1. titanium orthosilicate (P2): rigid-ion Morse (force field) shear modulus (Hill average) 23.60 GPa, Young's modulus (Hill average) 49.66 GPa
2. layered Li$_{2}$MnO$_{3}$ (C2/m), biaxially strained by -1.5% in the (001) plane: LDA (remark: doubtful) electron effective mass 3.25 electron masses
3. AgNb (Cmme): SevenNet-l3i5 (machine-learned potential) volume 18.1 Å³ per atom
4. AlGa$_{2}$N$_{3}$ (P3m1), (0001) in-plane biaxial strain of +3%, no out-of-plane cell relaxation: r2SCAN hole mass (harmonic mean over directions) 0.481 m_e
5. N$_{3}$Ti$_{2}$Zr (P2/m): r2SCAN formation energy -1.92 eV per atom
6. Ca2BVO6 (R3): HSE03 calculated band gap 4.10 eV
7. titanium monoarsenide (F$\bar{4}$3m): SCAN density of states within about 0.2 eV of the Fermi level 0.892 states/eV per atom, mean Fermi velocity 3.084 10⁵ m/s
8. AlN$_{4}$Sc$_{2}$Y (R3m): PBE formation energy -1.57 eV per atom
9. gallium(II) selenide, 2D sheet, under an in-plane biaxial strain of +0.75%: PET-OMat-S (machine-learned potential) energy relative to the unstrained cell 0.944 meV/atom, mean in-plane stress, positive in tension 0.623 N/m
10. willemite-II Si3N4 (I-43d): vdW-DF shear modulus (Hill average) 151.7 GPa, Young's modulus (Hill average) 374.3 GPa, energy relative to the P63/m structure 87.82 meV/atom; vs experimental value: Si3N4 (phase not stated): shear modulus 123 GPa (ceramic, hot-pressed), Young's modulus 290 GPa (ceramic, 293 K, 97% dense)
11. pyrochlore AgTaO3 (Fd-3m), +2.4% biaxial strain in the (110) plane: PBE energy relative to the unstrained cell 11.89 meV/atom, mean in-plane stress, positive in tension 5.354 GPa
12. O$_{8}$SiTiZr$_{2}$ (I$\bar{4}$m2): MACE-MPA-0 (machine-learned potential) bulk modulus 194 GPa
13. dichromium triselenide (R$\bar{3}$), +0.75% [0001] uniaxial strain: HSE06 magnetic moment 0.00 μB per atom
14. tantalum(V) oxide (Pmmn), +1.5% [001] uniaxial strain: PBEsol electron effective mass 0.47 electron masses
15. CsLaO$_{6}$Zr$_{2}$ (Amm2), -1% [010] uniaxial strain: PBE hole mass (harmonic mean over directions) 1.444 m_e, energy relative to the unstrained cell 0.968 meV/atom, uniaxial stress, positive in tension -2.072 GPa
16. gamma-nickel, spin-unpolarized: PBEsol volume 10.3 Å³ per atom; vs experimental value: Ni (Fm-3m): volume 10.94 Å³/atom (293 K, diffraction)
17. PtS$_{7}$SeSn$_{3}$ (R3m): r2SCAN (remark: doubtful) mean electronic relative permittivity 7.321, long-wavelength refractive index (mean over directions) 2.706
18. bcc elemental iron: PBE density of states within about 0.2 eV of the Fermi level 0.957 states/eV per atom, mean Fermi velocity 3.896 10⁵ m/s, spin polarisation near the Fermi level 46.26 %, shear modulus (Hill average) 82.31 GPa, Young's modulus (Hill average) 215.4 GPa, elastic constant C11 271.8 GPa; vs experimental value: shear modulus 82 GPa (α, 293 K), Young's modulus 211 GPa (bcc), C11 230 GPa (bcc)
19. CdI2-type nickel ditelluride: PBEsol density of states within about 0.2 eV of the Fermi level 0.560 states/eV per atom, mean Fermi velocity 5.760 10⁵ m/s
20. AsIn$_{3}$P$_{2}$ (Cm): GFN1-xTB (tight binding) (remark: without LO-TO splitting) highest zone-center phonon 341 cm⁻¹
21. O$_{6}$PbSrTi$_{2}$ (Cmcm): PBE formation energy -2.72 eV per atom
22. ScGe2SbS5, sheet: PBEsol (remark: doubtful) ionization energy 6.33 eV
23. ordered Sn$_{0.125}$Si$_{0.875}$C (Pm): TPSS calculated band gap 1.44 eV
24. BrClCsISn (P4/mmm), -1.2% [100] uniaxial strain: PBE (remark: doubtful) energy relative to the unstrained cell 0.839 meV/atom